formula & space group & system & theory & calculated band gap [eV] & measured \\
\hline
BaZnBO3F & P-6 & +1% biaxial strain in the (11-20) plane & RS-DDH & 6.96 & unstrained BaZnBO3F (P-6): optical gap = 5.56 eV (UV cut-off) \\
Pt & No. 139 & - & HSE12 & 0.00 & Pt (phase not stated): band gap = 0 eV (a metal, no gap) \\
wurtzite CdSe & P63mc & +1.6% biaxial strain in the (11-20) plane & B3PW91 & 1.52 & unstrained CdSe (P63mc): band gap = 1.7 eV (300 K) \\
CdFr2H4 & No. 139 & - & DFT-HSE06 & 2.29 & - \\
CuSn4 & No. 68 & - & optB88-vdW & 0.00 & - \\
C6NbTi5 & No. 164 & +3% uniaxial strain along [0001] & AM05 & 0.00 & - \\
BaCa3Ge8 & R32 & -3% uniaxial strain along [0001] & DFT-PBEsol & 0.00 & - \\
CsF6HHf & No. 1 & on the lattice of TlHHfF6 & DFT-HSE06 & 9.14 & - \\
Ni3Sn-type InNi3 & - & - & HISS & 0.00 & band gap = 0 eV (a metal, no gap) \\
Mg2SeTe & No. 166 & -2.4% biaxial strain in the (0001) plane, other dimensions held & DFT-PBEsol & 0.36 & - \\
GaRh7 & No. 225 & +0.8% uniaxial strain along [001] & DFT (LDA) & 0.00 & - \\
orthorhombic Bi2O5Si & No. 36 & -1.5% biaxial strain in the (100) plane, other dimensions held & DFT-HSE06 & 4.17 & - \\
PtSSe3Ti & No. 6 & +1.5% biaxial strain in the (100) plane & HSE06+D3(BJ) & 0.21 & - \\
Ta4Ti & No. 166 & -3.6% biaxial strain in the (0001) plane & HISS & 0.00 & - \\
AuC2SiTi4 & No. 187 & - & DFT-HSE06 & 0.00 & - \\
4H-Ge & No. 194 & -2.4% uniaxial strain along [11-20], other dimensions held & DFT-HSE06 & 0.56 & - \\